Formula; Symmetry; Case; Functional; Remark; V/N [Å³ per atom]; experimental value
barium silver tin telluride BaAg2SnTe4; Cmm2; at p = 4 GPa; DFT (PBE); -; 31; -
Hf3TiO8; Amm2; -; PET-OMat-S (machine-learned potential); -; 11; -
Mn (elemental manganese); Fm-3m; -; r2SCAN meta-GGA; doubtful; 10; Mn (I-43m): volume = 12.20 Å³/atom (diffraction)
TiSSe; P3m1; -; vdW-DF2; -; 23; -